{"formula": "Zr2SnGeO8", "sg": "Cmmm", "xc": "evGW0@r2SCAN", "theoretical smallest direct gap [eV]": 3.719}
{"formula": "In2SeI4", "sg": "I4/mmm", "xc": "HSE06 hybrid DFT", "theoretical smallest direct gap [eV]": 1.896}
{"formula": "pyrite-type SnN2", "xc": "TASK", "theoretical smallest direct gap [eV]": 2.174}
{"formula": "KAlS2", "sg": "P-4m2", "xc": "GGA-PBEsol", "theoretical smallest direct gap [eV]": 2.175}
{"formula": "Hf3PtS3Se5", "sg": "P3m1", "case": "under biaxial strain of +2% in the (0001) plane, other dimensions fixed", "xc": "HISS+SOC", "theoretical smallest direct gap [eV]": 1.895}
{"formula": "AlN", "sg": "F-43m", "case": "at 8 GPa", "xc": "PBE0", "theoretical smallest direct gap [eV]": 6.894, "measured": "AlN (F-43m): smallest direct gap 5.93 eV (film, spectroscopic ellipsometry)"}
{"formula": "I2Br", "sg": "C2", "xc": "HSE06+D3", "remark": "doubtful: it relaxed to a cell whose proportions differ from the given one's by over 8%", "theoretical smallest direct gap [eV]": 2.549}
{"formula": "SrMoSe4", "sg": "I4_1/a", "xc": "evGW@r2SCAN", "theoretical smallest direct gap [eV]": 1.689}
{"formula": "Cs3SO4H", "sg": "P-43m", "case": "on the lattice of Cs3SO4F", "xc": "r2SCAN meta-GGA", "theoretical smallest direct gap [eV]": 3.487}
{"formula": "chalcopyrite silver gallium telluride", "xc": "r2SCAN+D3(BJ)", "theoretical smallest direct gap [eV]": 0.819, "measured": "band gap 1.32 eV"}
{"formula": "LiBC4As4", "sg": "P-43m", "xc": "B3LYP", "theoretical smallest direct gap [eV]": 4.048, "shear modulus (Hill average) [GPa]": 1.83, "Young's modulus (Hill average) [GPa]": 5.17, "elastic constant C11 [GPa]": 12.28, "elastic constant C12 [GPa]": 8.99, "elastic constant C44 [GPa]": 1.96}
{"formula": "GaAl3N4", "sg": "P-4m2", "case": "-1% biaxial strain in the (100) plane", "xc": "ωB97X", "theoretical smallest direct gap [eV]": 9.699, "measured": "Al0.75Ga0.25N (alloy, wurtzite, P63mc): band gap 5.25 eV (film, 300 K, deep-UV photoluminescence)"}
{"formula": "Mg2Zn2S3Te", "sg": "P3m1", "case": "P = 4 GPa", "xc": "HSE06 hybrid DFT", "theoretical smallest direct gap [eV]": 1.163}
{"formula": "indium niobate (InNbO4)", "sg": "F-43m", "case": "in the YNbO4 lattice", "xc": "DD-RSH-CAM", "theoretical smallest direct gap [eV]": 8.489}
{"formula": "Al3P2As", "sg": "I-4m2", "case": "P = 2 GPa", "xc": "HSE06 hybrid DFT", "theoretical smallest direct gap [eV]": 2.569}
{"formula": "RbKCdS2", "sg": "I-4m2", "xc": "M06-SX", "theoretical smallest direct gap [eV]": 2.084}